DFT results

Compound  Symmetry  Case  Functional  Average volume per atom [Å³/atom]  experiment
KNbSe3  R3m  -  r2SCAN meta-GGA  27.7  -
AlInO3  I4/mcm, tetragonal  -  SevenNet-0+D3(BJ) (machine-learned potential)  10.2  -
AlInSc2N4  Cmmm, orthorhombic  -  WC  10.9  -
Y2MgSe4  P-6m2, hexagonal  -  GGA-PBE  32.5  -
ReWSe2Te2  P-6m2  -  rev-vdW-DF2  23.2  -
Ti2SrBaO6  Amm2, orthorhombic  -  GGA-PBE  12.8  -
ZnHgBa2O4  P4/mmm, tetragonal  biaxial ε∥ = +1%, (001) plane  MACE-MPA-0 (machine-learned potential)  19.7  -
Cd2MgS3  Immm, orthorhombic  -  GGA-PBEsol  19.0  -
GaInSb2  P3m1, trigonal  -2% uniaxial deformation along [1-100]  GGA-PBE  32.9  -
Ca3CTe  Pm-3m, cubic  -  DFT-LDA  23.4  -
GeSn3O8  P2/m  -  GGA-PBEsol  11.4  -
Sc3BN4  P3m1, trigonal  -  GGA-PBEsol  12.3  -
Al4YN5  R-3m, rhombohedral  -  GGA-PBEsol  9.5  -
bct Sn  I4/mmm, tetragonal  -1.2% uniaxial deformation along [100]  r2SCAN meta-GGA  27.0  unstrained Sn (I4/mmm): volume 29.51 Å³/atom (diffraction)
ScH2Cl  P6/mmm, hexagonal  -  GGA-PBE  13.6  -
RuO2  I41/amd, tetragonal  -  PET-MAD-S 1.6 (machine-learned potential)  11.9  RuO2 (P42/mnm): volume 10.46 Å³/atom (diffraction)